Task: estimate the r2SCAN+rVV10 result for 2H-tin(IV) sulfide.
Answer: volume 23.1 Å³/atom

Task: estimate the HSE06@PBE result for cristobalite-type germanium oxide (0 0 1) (P4₁2₁2, tetragonal) (7.2 Å film).
Answer: ionization energy 9.42 eV

When GaTe0.5Se0.5 (alloy, monoclinic, C2/m) is measured, the band gap is 1.8 eV (nanostructure, photoluminescence).
Q: What does HSE06@PBE give for a 2D sheet of Ga₂TeSe (P3m1, trigonal) (2 layers)?
A: The calculated band gap is 1.60 eV.

Task: estimate the r2SCAN+D3(BJ) result for a 2D sheet of SnSTe (P3m1, trigonal) (1 layer) (remark: doubtful).
Answer: work function 5.66 eV

Task: estimate the r2SCAN result for In6NP2As3 (P3m1).
Answer: lattice constant a 4.145 Å and lattice constant c 20.39 Å

Q: What does PBE give for a neutral native nitrogen interstitial (Nᵢ) in YSc₂N₃ (P-3m1, trigonal) (24-atom cell)?
A: The density of states within about 0.4 eV of the Fermi level is 0.138 states/eV per atom.

Q: What does PW91 give for BeHgZnTe3 (Cm) (remark: doubtful: it includes the strain energy of another functional's geometry)?
A: The formation energy is -0.33 eV/atom.

Q: What does PBE give for RbGaF₄ (1 0 0) (I-4m2, tetragonal) (7.4 Å film)?
A: The electron affinity is 3.41 eV.

When ScAlO3 (Pnma) is measured, the volume is 9.30 Å³/atom (283 K, diffraction).
Q: What does PBEsol give for ScAlO₃ (scandium orthoaluminate) (R32, rhombohedral)?
A: The volume is 10.1 Å³/atom.

Task: estimate the PBEsol result for Li₂ScAg₂ (C2/m, monoclinic).
Answer: density of states within about 0.4 eV of the Fermi level 0.459 states/eV per atom

Task: estimate the PBEsol result for the (10-10) surface plane of MnBi (manganese bismuthide) (P6₃/mmc, hexagonal) (11.2 Å film) (remark: doubtful: it includes the strain energy of another functional's geometry).
Answer: surface energy 0.88 J/m2

Task: estimate the r2SCAN result for RuRhAl₂ (1 1 0) (P4/mmm, tetragonal) (8.4 Å film).
Answer: surface energy 2.38 J/m2

Task: estimate the LDA result for InGaAlN₃ (0 0 1) (P2₁, monoclinic) (4.9 Å film).
Answer: surface energy 2.27 J/m2

Task: estimate the LDA result for AlGa3TeSeS2 (P1).
Answer: volume 24.8 Å³/atom

In experiments on Si0.5Ge0.5 (alloy, amorphous), the optical gap is 1.43 eV (film, hydrogenated a-Si,Ge:H, about 50 at.% Ge, magnetron sputtered, Tauc plot).
Q: What does HSEsol give for zinc-blende SiGe (F-43m)?
A: The calculated band gap is 1.04 eV.

Q: What does LDA give for a neutral tantalum vacancy (V_Ta) in ScTaB₄ (Pmmm, orthorhombic) (24-atom cell, from the pure elements) (remark: doubtful: it includes the strain energy of another functional's geometry)?
A: The formation energy is 5.58 eV.